Crystal	Symmetry	System	Method	Remark	Result	experiment
Sr2SnO4	P21/m, no. 11	pressurized to 4 GPa	DSH	-	theoretical Eg 6.01 eV	Sr2SnO4 (Cmce) at ambient pressure: optical gap 4.6 eV (roughly, at an unstated temperature, by optical absorption)
Mg2SnPbS2Se2	Cm	+2% uniaxial strain along [001], other dimensions held	HSE06 hybrid DFT	-	theoretical Eg 1.59 eV	-
ScRhPt2	P4/mmm, no. 123	-	optB88-vdW	-	bulk elastic modulus 202 GPa	-
Mg2ScAl3O8	Cm, no. 8	-	DFT (PBEsol)	-	ε(0) 18.3	-
PbWF6	P312, no. 149	-	DFT (PBEsol)	-	mean density of states in a window of roughly ±0.2 eV centred on EF 1.702 states/eV per atom; arithmetic mean of the Voigt and Reuss shear moduli 7.09 GPa; aggregate Young's modulus Y (VRH) 19.43 GPa; elastic tensor component C11 26.23 GPa; elastic tensor component C12 19.07 GPa; elastic tensor component C13 27.98 GPa	-
CdPb3Te4	Pmm2	-	HSE06 hybrid DFT	without LO-TO splitting	highest-frequency Γ mode without LO–TO splitting 120 cm⁻¹	-
WPt	Pmma, no. 51	-	TM	-	mean Fermi velocity ⟨vF⟩ 4.025 10⁵ m/s	-
TaNbPt2	C2/m	-	DFT (PBEsol)	-	mean density of states in a window of roughly ±0.2 eV centred on EF 0.785 states/eV per atom	-
L12 TiAl3	-	-0.5% (001) biaxial strain	DFT (PBEsol)	-	volume per atom 15.3 Å^3/atom	-
CoTeI	Pmmn, no. 59	pressurized to 3 GPa	DFT-LDA	-	mean density of states in a window of roughly ±0.2 eV centred on EF 0.606 states/eV per atom	-
In3Al2P4Sb	R3m, no. 160	-	PET-OMat-S (machine-learned potential)	-	arithmetic mean of the Voigt and Reuss shear moduli 27.06 GPa; aggregate Young's modulus Y (VRH) 70.27 GPa; elastic tensor component C11 93.86 GPa; elastic tensor component C12 36.32 GPa; elastic tensor component C13 37.11 GPa; elastic tensor component C33 116.4 GPa	-
CsCl2	C2/m	-	AM05	-	theoretical smallest valence-to-conduction band gap at the same k-point 2.542 eV	-
TiNbTa4C6	C2/m, no. 12	-	DFT (PBEsol)	-	volume per atom 10.8 Å^3/atom	-
SeTe2	P1	-0.5% biaxial strain in the (001) plane	DFT-LDA	-	ΔE vs. the undeformed cell 0.576 meV per atom; half-trace of the in-plane stress tensor (compression negative) -0.651 GPa	-
Sr4BaS5	I4/mmm	-	r2SCAN meta-GGA	-	volume per atom 28.8 Å^3/atom	-
KNa2YCl6	R3, no. 146	-	r2SCAN meta-GGA	-	lowest zone-centre optic mode frequency (negative when imaginary) 65.53 cm⁻¹; average ε∞ 2.477; n_avg (long-wavelength limit, mean over directions) 1.574; birefringence (ne − no) -0.002	-
HfPS	P4/nmm	-	DFT (PBEsol)	-	volume per atom 16.1 Å^3/atom	-
In3AlAs3Bi	R3m, no. 160	-	rVV10	-	mean density of states in a window of roughly ±0.2 eV centred on EF 0.102 states/eV per atom	-
Ba2AgN	R3m, no. 160	-	DFT (PBEsol)	doubtful	ε(0) 29.3	-
TaRhPb	F-43m, no. 216	-	PET-OMat-S (machine-learned potential)	without LO-TO splitting	highest-frequency Γ mode without LO–TO splitting 194 cm⁻¹	-
K2ZnZrS4	P2/m, no. 10	-	PET-MAD-S 1.6 (machine-learned potential)	without LO-TO splitting	highest-frequency Γ mode without LO–TO splitting 328 cm⁻¹	-
antiperovskite Ca3NBi	-	-	B3LYP	-	theoretical smallest valence-to-conduction band gap at the same k-point 1.595 eV	-
ordered Hg0.8Mg0.2S	R-3m, no. 166	-	N12	doubtful	mean density of states in a window of roughly ±0.2 eV centred on EF 0.369 states/eV per atom	-
Sc4PdNi2Cu	R-3m, no. 166	+4.5% shear deformation between [0001] and [1-100]	r2SCAN meta-GGA	-	mean density of states in a window of roughly ±0.2 eV centred on EF 0.636 states/eV per atom; ΔE vs. the undeformed cell 5.092 meV per atom; stress in shear 2.149 GPa	-